Simulation summary

Ti2AlC MAX phase (P6_3/mmc, #194), under biaxial strain of +3% in the (0001) plane
functional: PBE
volume: 14.7 Å³/atom

AlB2-type VB2 (P6/mmm), at 15 GPa
functional: PBE
volume: 7.5 Å³/atom
expt.: VB2 (P6/mmm) at ambient pressure: volume = 7.93 Å³/atom (295 K, diffraction)

C2 Mo1 Ta1 (P-3m1, #164)
functional: PBEsol
volume: 10.9 Å³/atom

C1 Mo1 W1 (I-4m2, #119)
functional: PET-OMAD-S (machine-learned potential)
volume: 12.2 Å³/atom